HISS gives AlO6WY (P312, No. 149) a calculated E_gap of 5.3 eV.
DFT-PBEsol predicts that CdPRb (P63/mmc, No. 194) has a G_Hill of 20.93 GPa, an E_VRH of 51.71 GPa, an elastic stiffness coefficient c11 of 92.88 GPa, an elastic stiffness coefficient c12 of 34.51 GPa and an elastic stiffness coefficient c13 of 9.98 GPa.
DFT-r2SCAN gives CSi5 (P3m1, No. 156) a V/N of 17 Å³ per atom.
DFT-HSE06 predicts that YMoGe (P4/nmm) (remark: doubtful) has a V/N of 20 Å³ per atom.
DFT-r2SCAN gives Br6Cs2IrK (Fm-3m, No. 225) an average electron effective mass of 0.66 m_0.
CHGNet 0.3.0 (machine-learned potential) predicts that Al2Fe7 (P-3m1, No. 164) (at 9 GPa) (remark: without LO-TO splitting) has a highest phonon wavenumber at q = 0 (without LO–TO splitting) of 336 1/cm.
r2SCAN+D3(BJ)-ATM predicts that Hf3SnO8 (I-42m) (+3.6% biaxial strain in the (001) plane, other dimensions held) has a strain energy per atom of 50.91 meV atom⁻¹ and a mean biaxial stress (tension positive) of 18.84 GPa.
In experiments on InP (P63mc), the band gap is 1.42 eV (nanostructure, 300 K, photoluminescence). DFT-HSE06 predicts that wurtzite indium phosphide (P63mc, No. 186) (-2.4% biaxial strain in the (11-20) plane, other dimensions held) has a calculated min. direct gap of 1.726 eV.